Within LDA, Sn₂GeTe₆ [#164] is found to have a D(E) averaged from about 0.2 eV below to about 0.2 eV above E_F of 0.558 states/eV per atom.

Within PBEsol, barium aluminum niobate [#225] (under biaxial strain of +2% in the (111) plane, other dimensions fixed) (remark: doubtful: the result may have an error that comes from the set-up or the analysis) is found to have an average electron effective mass of 1.03 mₑ.

Pd₆RhMn [#123] was studied in PBEsol (remark: doubtful), where its D(E) averaged from about 0.4 eV below to about 0.4 eV above E_F equals 1.350 states/eV per atom and its maximum atom-resolved spin moment equals 3.694 μB.

Within rev-vdW-DF2, 3R-Lu₂CCl₂ (under 2 GPa pressure) is found to have a hole conductivity effective mass (directional harmonic mean) of 0.874 mₑ.

Pt₂Ta₃ [#139] was studied in TM, where its computed band-gap energy equals 0.00 eV.

Within r2SCAN, Sn₂Te₃ [#1] is found to have a unit-cell edge length a of 6.590 Å, a unit cell dimension b of 6.678 Å, a unit-cell parameter c of 9.471 Å, a ρ of 5.966 g/cm^3 and an average nearest-neighbor distance ⟨d_NN⟩ of 2.890 Å.

4Hb-tantalum diselenide (uniaxial [11-20] strain of -0.8%) was studied in r2SCAN+D3(BJ), where its D(E) averaged from about 0.4 eV below to about 0.4 eV above E_F equals 0.527 states/eV per atom, its total energy per atom referenced to zero strain equals 0.716 meV atom⁻¹ and its axial stress under uniaxial loading (tensile positive) equals -1.220 GPa.

Within HSE06, NiPtCo₂Ru₄ [#38] (remark: doubtful: the cell isn't fully relaxed) is found to have a magnetic moment of 1.27 μB per atom.

A sheet of ordered Sn₀.₅Ge₀.₅Se₂ was studied in HSE06 (remark: doubtful: this k-mesh is coarse for a metal), where its electron affinity χ equals 5.44 eV.

L12 Fe3Pt [Pm-3m] (+4.5% uniaxial strain along [110], other dimensions held) was studied in r2SCAN (remark: doubtful), where its total energy per atom referenced to zero strain equals 11.81 meV atom⁻¹.

Within PET-MAD-S 1.6 (machine-learned potential), ordered Sr₃Al₀.₅In₀.₅O [#225] (-0.75% (001) biaxial strain) is found to have a total energy per atom referenced to zero strain of 0.762 meV atom⁻¹ and an average in-plane normal stress (+ tensile, − compressive) of -0.589 GPa.

Ti₃Sr₂O₈ [#12] was studied in evGW@r2SCAN, where its computed band-gap energy equals 5.85 eV.

Within MACE-MPA-0 (machine-learned potential), GaCu₆ [#166] is found to have a mean atomic volume of 12.5 Å^3/atom.

Within LDA, BiY₂O₂ [#139] is found to have a mean atomic volume of 19.1 Å^3/atom.

Au2CuSn [Fm-3m] was studied in r2SCAN, where its E_form equals 0.05 eV per atom.

Ba2CdWO6 [Fm-3m] (on the lattice of Ba2ZnWO6) was studied in SevenNet-l3i5 (machine-learned potential), where its G_Hill equals 63.29 GPa, its VRH Young's modulus equals 169.7 GPa, its C11 equals 284.0 GPa, its C12 equals 123.9 GPa, its C44 equals 54.06 GPa and its Hill-averaged Poisson ratio equals 0.341.

Within HSE06, a sheet of GeSbGaTe4 is found to have a computed direct gap E_g,dir of 0.791 eV.

Within TASK, Cu3PS4 [I-42m] is found to have a computed band-gap energy of 1.59 eV.

Within rev-vdW-DF2, SO2 [Aea2] is found to have an average electron effective mass of 2.51 mₑ.

Within PBEsol, Mg3PtPd8 [R-3m] is found to have a D(E) averaged from about 0.4 eV below to about 0.4 eV above E_F of 0.636 states/eV per atom, a G_Hill of 39.21 GPa, a VRH Young's modulus of 108.0 GPa, a C11 of 222.2 GPa, a C12 of 117.2 GPa and a C13 of 95.94 GPa.

rock-salt yttrium mononitride (uniaxial [001] strain of +1%) was studied in LDA, where its mean atomic volume equals 14.1 Å^3/atom. Experiment gives unstrained YN (Fm-3m) a volume of 14.50 Å³/atom (diffraction).

Within LDA, TaP [Fm-3m] is found to have a bulk modulus B_0 of 208 GPa. In experiments on TaP (I41md), the bulk modulus is 225 GPa (synchrotron XRD in a diamond anvil cell).

Al₃Fe₂Ce [#191] was studied in r2SCAN (remark: not the ground state; doubtful), where its E_form equals -0.26 eV per atom.

PdIr₃La₂Si₄ [#115] was studied in vdW-DF3-opt2, where its computed band-gap energy equals 0.00 eV.

Within HSE06, hexalithium uranate [#166] ([1-100] axis strained by +3%, remaining dimensions unchanged) is found to have a computed direct gap E_g,dir of 4.010 eV.

MgCuZn4O6 [P3] was studied in SevenNet-l3i5 (machine-learned potential) (remark: without LO-TO splitting), where its highest phonon wavenumber at q = 0 (without LO–TO splitting) equals 497 1/cm.

Ta₂ZrSiC₄ [#156] was studied in r2SCAN, where its C33 equals 259.1 GPa, its C44 equals 48.14 GPa, its Hill-averaged Poisson ratio equals 0.345, its speed of sound (longitudinal, polycrystalline) equals 5.826 km s⁻¹, its aggregate shear-wave velocity V_S equals 2.837 km s⁻¹ and its Debye temperature from elastic constants equals 397.1 K.

Within PET-OMAD-S (machine-learned potential), silicon ditelluride [#205] (uniaxial [111] strain of +1.6%) is found to have a total energy per atom referenced to zero strain of 0.372 meV atom⁻¹ and an axial stress under uniaxial loading (tensile positive) of 0.265 GPa.

Within r2SCAN, CuNpSbO [#129] (remark: doubtful: it includes the strain energy of another functional's geometry) is found to have an E_form of -1.62 eV per atom.

Within BEEF-vdW, TiBa₂O₃H [#71] is found to have a D(E) averaged from about 0.4 eV below to about 0.4 eV above E_F of 0.381 states/eV per atom.

BaAsO₃ [#225] was studied in r2SCAN, where its mean atomic volume equals 13.1 Å^3/atom.

cobalt metagermanate [#63] (in the MnGeO₃ lattice) was studied in PBEsol, where its computed band-gap energy equals 0.00 eV.